According to DFT-PBEsol, PbCd6HgSe8 (Pm, monoclinic) (+1% biaxial strain in the (001) plane) has an elastic strain energy of 0.966 meV per atom and a direction-averaged in-plane stress σip (positive for tension) of 0.617 GPa.
At the HSE06@PBE level, orthorhombic-I HfO2 (-1.6% biaxial strain in the (001) plane) shows a theoretical electronic band gap of 5.89 eV. When unstrained HfO2 (P21/c) is measured, the band gap is 5.9 eV.
According to DFT-PBEsol, ordered Mg0.5Zn0.5O (R-3m, rhombohedral) has an energy difference ΔE with respect to the P4mm phase of 0.72 meV per atom.
According to r2SCAN+D3(BJ), AuPF4 (Cmmm, orthorhombic) has a calculated density of 5.589 g/cm3, a unit cell dimension a of 7.876 angstrom, a b-axis lattice constant of 8.673 angstrom and a lattice constant c of 2.644 angstrom.
At the rev-vdW-DF2 level, TaSnTe4 (P-6m2, hexagonal) (+3% shear strain between [11-20] and [0001]) shows an average nearest-neighbour interatomic distance of 2.942 angstrom, a shortest bond length from Ta to its first coordination sphere of 2.809 angstrom and a longest center-to-vertex distance in the Ta coordination polyhedron of 2.814 angstrom.
According to PBEsol0, ordered Sc0.5In0.5N (R-3m, rhombohedral) (+1.5% uniaxial strain along [0001]) has a theoretical electronic band gap of 3.54 eV.
At the DFT (r2SCAN) level, NaBiTe2 (P4/mmm, tetragonal) shows a ⟨vF⟩ of 3.331 10⁵ m/s.
At the DFT (LDA) level, ScGaAl2N4 (P-42m, tetragonal) shows an average volume per atom of 11.3 A^3/atom.
At the DFT (r2SCAN) level, CoNi2Cu2 (R3m, rhombohedral) (+0.75% biaxial strain in the (0001) plane) shows a unit cell dimension a of 2.495 angstrom, a lattice constant c of 30.67 angstrom, a calculated density of 9.140 g/cm3, an average nearest-neighbour interatomic distance of 2.475 angstrom, a shortest bond length from Cu to its first coordination sphere of 2.491 angstrom and a longest center-to-vertex distance in the Cu coordination polyhedron of 2.547 angstrom.
According to DFT (LDA), ordered InP0.2As0.8 (I-4, tetragonal) (-3% uniaxial strain along [100]) has a lattice constant c of 6.063 angstrom, a calculated density of 5.653 g/cm3, an average nearest-neighbour interatomic distance of 2.560 angstrom, a shortest bond length from P to its first coordination sphere of 2.522 angstrom, a longest center-to-vertex distance in the P coordination polyhedron of 2.527 angstrom and a mean ε_trans of 1.074 %.
At the DFT (LDA) level, ordered NbW0.5Mo0.5 (P2/m, monoclinic) shows an average DOS within approximately ±0.2 eV of the Fermi level of 0.576 states/eV per atom, a ⟨vF⟩ of 6.835 10⁵ m/s, an isotropic shear modulus μ (Hill approximation) of 89.16 GPa, a Young's modulus E in the Hill approximation of 239.2 GPa, a polycrystalline Poisson's ratio ν (Hill average) of 0.342 and a longitudinal wave velocity of the polycrystalline aggregate of 5.531 km/s.
At the DFT-PBEsol level, BaAl2 (Fd-3m, cubic) shows a unit cell dimension a of 8.392 angstrom, a calculated density of 4.300 g/cm3 and an average nearest-neighbour interatomic distance of 3.138 angstrom. Measurements on it find a = 8.702 Å.
According to PET-OMat-S (machine-learned potential), ordered Zn1.5Mg1.5N2 (P2/m, monoclinic) has a K0 of 102 GPa.
At the DFT-PBE level, Ni2Ge (P63/mmc, hexagonal) (on the lattice of Pd2Ge) shows an average DOS within approximately ±0.2 eV of the Fermi level of 0.919 states/eV per atom, a DOS spin polarization near EF of -3.71 % and a max. atomic spin moment ms of 0.069 μB.
According to MACE-MPA-0 (machine-learned potential), Co3Ni2Si10 (C2/m, monoclinic) (-1.5% uniaxial strain along [010]) has an average volume per atom of 13.0 A^3/atom.
At the PET-OMat-S (machine-learned potential) level, AlMoN2 (P-3m1, trigonal) shows an average volume per atom of 9.3 A^3/atom.
At the PBE0@PBE level, InGaAl2N4 (P3m1, trigonal) (+1% uniaxial strain along [0001]) shows a theoretical min. direct gap of 2.871 eV.
According to PET-OMat-S (machine-learned potential), MnCoPtNi (Pmmm) has a K0 of 119 GPa.
At the SevenNet-0 (machine-learned potential) level, Pb2FeNbO6 (P4/mmm) (-1% biaxial strain in the (100) plane) shows an average volume per atom of 13.2 A^3/atom.
According to PW91, an isolated sheet of ScTeI has an average electron effective mass of 0.84 m0.
At the r2SCAN+rVV10 level, LiPbN (P42/mmc, tetragonal) shows an average DOS within approximately ±0.2 eV of the Fermi level of 0.217 states/eV per atom.
According to DFT-PBE, AlIn3Sb4 (P-43m) has a calculated density of 5.118 g/cm3, an average nearest-neighbour interatomic distance of 2.778 angstrom, a unit cell dimension a of 6.531 angstrom and an average of the 4 shortest interatomic distances from the Sb site of 2.829 angstrom.
At the DFT-PBE level, Ga3NSb2 (P3m1, trigonal) shows an average DOS within approximately ±0.2 eV of the Fermi level of 0.235 states/eV per atom.
At the DFT-PBEsol level, BaAlSiH (P3m1, trigonal) (-0.8% biaxial strain in the (0001) plane) shows a theoretical electronic band gap of 0.66 eV.
According to SevenNet-0+D3(BJ) (machine-learned potential), MoSeTe (R3m, rhombohedral) (+3% shear strain between [1-100] and [0001]) has an elastic strain energy of 0.704 meV per atom and a stress in shear of 0.359 GPa.
According to rSCAN, Ti2MoCu3 (P3m1, trigonal) (at 15 GPa) has a theoretical electronic band gap of 0.00 eV.
At the DFT-PBEsol level, GaAlAs2 (Cm) shows an average volume per atom of 22.8 A^3/atom.
According to RPBE, BaCaAg2Si2 (Pmm2, orthorhombic) (remark: doubtful: it relaxed to a cell whose proportions differ from the given one's by over 8%) has a theoretical electronic band gap of 0.00 eV.
At the hybrid DFT (HSE06) level, ScGeBi3S7 (P3m1) shows a theoretical electronic band gap of 1.42 eV.
According to DFT-PBE, Fe4Co3Ni (Cmmm, orthorhombic) (-1.5% biaxial strain in the (001) plane) has a magnetic moment of 2.06 μB per atom.
At the DFT (r2SCAN) level, ordered InP0.6As0.4 (I-4m2, tetragonal) shows an average volume per atom of 26.8 A^3/atom.
At the GFN1-xTB (tight binding) level, ordered Hf0.25Zr0.75Se2 (P-4m2, tetragonal) shows a theoretical min. direct gap of 0.513 eV.